DFT results

Compound & Symmetry & System & Theory & Volume [Å³/atom] & lab value \\
\hline
Sn$_{3}$Pb$_{3}$S$_{2}$Se$_{4}$ & P-3m1 & +1.5% uniaxial strain parallel to [1-100] & HISS+SOC & 27.0 & - \\
GaBNP & P3m1 & at a pressure of 2 GPa & DFT-r2SCAN & 11.7 & - \\
Al$_{3}$CuTi$_{2}$ & R-3m & - & DFT-PBEsol & 14.9 & - \\
6H-zinc monosulfide & - & - & MACE-MPA-0 (machine-learned potential) & 20.2 & ZnS (16-layer polytype, P63mc): volume = 19.78 Å³/atom (diffraction) \\